DFT results

| crystal | space group | system | method | remark | result | measured |
|---|---|---|---|---|---|---|
| hR3-CaSi2 | - | +1.2% biaxial strain in the (0001) plane | DFT-PBE | without LO-TO splitting | top zone-centre optical mode 400 cm^-1 | unstrained CaSi2 (layered Zintl phase, R-3m): highest zone-centre phonon 415 cm⁻¹ (powder, Raman spectroscopy) |
| AlBNP | P3m1 | - | PBE+D3(BJ) | - | ΔEf 0.03 eV per atom | - |
| V | Im-3m | - | MEAM (force field) | - | average volume per atom 13.9 Å³ per atom | volume 13.83 Å³/atom (298 K, diffraction) |
| Pb4SnS3Te2 | I4mm | +2% uniaxial strain along [110] | DFT (LDA) | - | average volume per atom 28.4 Å³ per atom | - |
| BiCoS3 | P4mm | - | DFT (LDA) | - | average DOS within approximately ±0.2 eV of the Fermi level 0.769 states/eV per atom | - |
| gadolinium ruthenium iron silicide (Gd2Ru3Fe3Si4) | P2/m | - | PET-OMat-S (machine-learned potential) | without LO-TO splitting | top zone-centre optical mode 442 cm^-1 | - |
| moissanite-6H (SiC) | - | started as P63mc | DFT (LDA) | - | GH 191.5 GPa; aggregate Young's modulus Y (VRH) 448.9 GPa; single-crystal elastic constant C11 508.1 GPa; single-crystal elastic constant C12 118.2 GPa; single-crystal elastic constant C13 59.48 GPa | shear modulus 194 GPa (6H, ceramic, representative of fully dense polycrystal), Young's modulus 447 GPa (6H, aggregate average), C11 500 GPa (6H, 300 K, ultrasonic resonance), C12 95 GPa (6H, single crystal), C13 52 GPa (6H) |
| strontium zirconium telluride (SrZrTe6) | - | two-dimensional (2D) nanosheet, +3.6% biaxial strain in its plane | DFT-PBEsol | doubtful | energy difference ΔE with respect to the unstrained lattice 31.40 meV atom⁻¹ | - |
| tetragonal perovskite BaTiO3 | - | - | DFT-PBEsol | - | calculated Eg 1.80 eV | band gap 3.2 eV (tetragonal, approximate) |
| Pb2GeGa5 | P3m1 | - | BLYP | - | average DOS within approximately ±0.2 eV of the Fermi level 0.425 states/eV per atom | - |
| Si2CO6 | C222 | - | AM05 | - | me* 0.67 m₀ | - |
| lanthanum lutetium aluminum oxide (LaLuAl2O6) | I-42m | - | WC | - | calculated Eg 3.82 eV | - |
| FeNi intermetallic | P4/mmm | on the lattice of FePt | DFT-PBEsol | - | total magnetic moment per atom 1.76 μB/atom | unstrained Fe0.5Ni0.5 (alloy, Fm-3m): saturation moment per atom 1.69 μB (experimental value quoted from Swartzendruber et al.) |
| Fe7Co6Ni intermetallic | P2/m | +1% biaxial strain in the (001) plane, other dimensions held | MEAM (force field) | - | energy difference ΔE with respect to the unstrained lattice 3.347 meV atom⁻¹; mean in-plane stress σ∥ (positive = tensile) 4.487 GPa | - |
| LiBiHfTiO6 | F-43m | - | DFT-PBEsol | - | average volume per atom 12.3 Å³ per atom | - |
| CdI2-type SnSe2 | - | -3% uniaxial strain along [1-100] | PBE+D3(BJ) | - | average lateral strain 0.957 % | - |
| copper fluoride (CuF2) | Pbca | +1% uniaxial strain along [100] | r2SCAN+rVV10 | - | largest local spin magnetic moment μ_spin 0.743 μ_B; energy difference ΔE with respect to the unstrained lattice 0.290 meV atom⁻¹; uniaxial tensile stress (negative in compression) 0.863 GPa | unstrained CuF2 (monoclinic distorted rutile, P21/c): ordered moment 0.75 μB (for Cu, neutron powder diffraction) |
| ScAsSe2Te | - | two-dimensional (2D) nanosheet, on the lattice of ScSbSe2Te | DFT-PBEsol | - | lowest optical phonon frequency at Γ (imaginary shown as negative) 46.67 cm^-1 | - |
| indium gallium aluminum oxide (InGa2AlO6) | Cm | +1% uniaxial strain along [010] | DFT (r2SCAN) | - | me* 0.28 m₀ | - |
| HfZr | P-6m2 | +3% biaxial strain in the (0001) plane, other dimensions held | DFT-PBEsol | without LO-TO splitting | top zone-centre optical mode 120 cm^-1 | - |
| Sc2AlGaO6 | R3 | +1.2% biaxial strain in the (0001) plane | DFT-PBEsol | - | energy difference ΔE with respect to the unstrained lattice 3.627 meV atom⁻¹; mean in-plane stress σ∥ (positive = tensile) 5.068 GPa | - |
| Si2GeO6 | C2 | +3.6% biaxial strain in the (001) plane | DFT-PBEsol | - | longest center-to-vertex distance in the Ge coordination polyhedron 1.760 Å; lattice strain Δd/d0 of the (001) planes -1.350 % | - |
| Fe3Co10Pt | P3m1 | - | EAM (force field) | - | GH 52.18 GPa; aggregate Young's modulus Y (VRH) 142.2 GPa; single-crystal elastic constant C11 229.9 GPa; single-crystal elastic constant C12 159.4 GPa; single-crystal elastic constant C13 113.7 GPa; single-crystal elastic constant C33 320.9 GPa | - |
| ordered Sn0.25Si0.25Ge0.5 | P3m1 | - | DFT-PBE | - | average volume per atom 25.7 Å³ per atom | - |